{"formula": "Sc6NiRu2Ir3", "sg": "C2/m", "case": "+3% uniaxial strain along [010]", "xc": "PBEsol", "V/N [A^3/atom]": 16.1}
{"formula": "LaScO₂", "sg": "#166", "xc": "SevenNet-l3i5 (machine-learned potential)", "V/N [A^3/atom]": 19.8}
{"formula": "half-Heusler LuNiSb", "sg": "F-43m", "case": "at 8 GPa", "expt.": "LuNiSb (F-43m) at ambient pressure: volume = 20.04 Å³/atom (diffraction)", "xc": "PBEsol", "V/N [A^3/atom]": 18.5}
{"formula": "WO₂", "sg": "#225", "case": "biaxially strained by +0.5% in the (001) plane", "expt.": "unstrained WO2 (P21/c): volume = 11.09 Å³/atom (diffraction)", "xc": "PBEsol", "V/N [A^3/atom]": 9.7}
{"formula": "Zr₂VFe₃", "sg": "#166", "case": "at p = 12 GPa", "xc": "r²SCAN+rVV10", "remark": "doubtful", "V/N [A^3/atom]": 14.0}
{"formula": "LuCuSi", "sg": "#186", "expt.": "LuCuSi (P63/mmc): volume = 17.33 Å³/atom (diffraction)", "xc": "r2SCAN", "V/N [A^3/atom]": 17.1}
{"formula": "WPt₂Cu", "sg": "#123", "case": "biaxially strained by +0.75% in the (100) plane", "xc": "rev-vdW-DF2", "V/N [A^3/atom]": 14.6}
{"formula": "InGa3AsSb3", "sg": "Pm", "xc": "PET-MAD-S 1.6 (machine-learned potential)", "V/N [A^3/atom]": 28.8}
{"formula": "LaAu₄In₂", "sg": "#139", "xc": "r2SCAN", "V/N [A^3/atom]": 21.2}
{"formula": "Ti₄Ni₄In₂BiSb", "sg": "#82", "xc": "r²SCAN+rVV10", "V/N [A^3/atom]": 17.3}
{"formula": "Nb₅Ni", "sg": "#65", "case": "at p = 20 GPa", "expt.": "Nb5Ni (Fd-3m) at ambient pressure: volume = 16.44 Å³/atom (diffraction)", "xc": "r2SCAN", "V/N [A^3/atom]": 15.3}
{"formula": "CoNiHg₂", "sg": "#123", "xc": "LDA", "remark": "not the ground state; doubtful: it relaxed to a cell whose proportions differ from the given one's by over 8%", "V/N [A^3/atom]": 14.4}
{"formula": "MgCdPbZnSe₄", "sg": "#82", "xc": "WC", "V/N [A^3/atom]": 28.8}
{"formula": "half-Heusler TiIrSb", "xc": "PBEsol", "V/N [A^3/atom]": 19.0}
{"formula": "Sc₂InGaN₄", "sg": "#65", "case": "biaxially strained by +2.4% in the (100) plane", "xc": "PET-MAD-S 1.6+D3(BJ) (machine-learned potential)", "V/N [A^3/atom]": 11.5}
{"formula": "BaTi₂O₅", "sg": "#5", "expt.": "volume = 12.70 Å³/atom (293 K, diffraction)", "xc": "Hartree-Fock", "V/N [A^3/atom]": 13.0}
{"formula": "hexagonal VB₂", "case": "-1.5% axial strain in the [0001] direction", "expt.": "unstrained VB2 (P6/mmm): volume = 7.82 Å³/atom (diffraction)", "xc": "r2SCAN", "V/N [A^3/atom]": 7.7}
{"formula": "RbScCdF₆", "sg": "#149", "xc": "PBEsol", "V/N [A^3/atom]": 18.7}
{"formula": "Cd₂ZnO₃", "sg": "#9", "case": "at p = 10 GPa", "xc": "BEEF-vdW", "V/N [A^3/atom]": 12.0}
{"formula": "Ga2Sb", "sg": "P63/mmc", "xc": "rev-vdW-DF2", "V/N [A^3/atom]": 23.3}
{"formula": "tetragonal GeO₂", "case": "biaxially strained by -1% in the (110) plane", "expt.": "unstrained GeO2 (P42/mnm): volume = 9.26 Å³/atom (diffraction)", "xc": "PET-OMAD-S (machine-learned potential)", "V/N [A^3/atom]": 9.3}
{"formula": "Ba6S5Te", "sg": "C2/m", "xc": "r²SCAN+rVV10", "V/N [A^3/atom]": 34.3}
{"formula": "RbMgAuSe₂", "sg": "#13", "xc": "optB86b-vdW", "V/N [A^3/atom]": 27.7}
{"formula": "L12 CrNi₃", "sg": "#221", "xc": "r2SCAN", "V/N [A^3/atom]": 11.0}
{"formula": "Pd₂HgCu₃", "sg": "#123", "xc": "r2SCAN", "V/N [A^3/atom]": 14.1}
{"formula": "Cu3Au-type Pt₃Sn", "case": "biaxially strained by -0.5% in the (111) plane", "expt.": "unstrained Pt3Sn (Pm-3m): volume = 16.00 Å³/atom (diffraction)", "xc": "MACE-MPA-0 (machine-learned potential)", "V/N [A^3/atom]": 16.6}
{"formula": "Ba₃Sr₃S₂Se₄", "sg": "#8", "xc": "r2SCAN", "V/N [A^3/atom]": 32.7}
{"formula": "SrCaZr₂N₄", "sg": "#99", "xc": "PET-OMAD-S (machine-learned potential)", "V/N [A^3/atom]": 16.2}
{"formula": "AgAsS", "sg": "#62", "xc": "PBEsol", "V/N [A^3/atom]": 22.7}
{"formula": "CoFI", "sg": "#11", "xc": "r²SCAN+rVV10", "V/N [A^3/atom]": 21.4}
{"formula": "Mg₆PtAg", "sg": "#139", "xc": "PBEsol", "V/N [A^3/atom]": 19.1}
{"formula": "ZrTi₂S₃Se₃", "sg": "#156", "xc": "rVV10", "V/N [A^3/atom]": 22.3}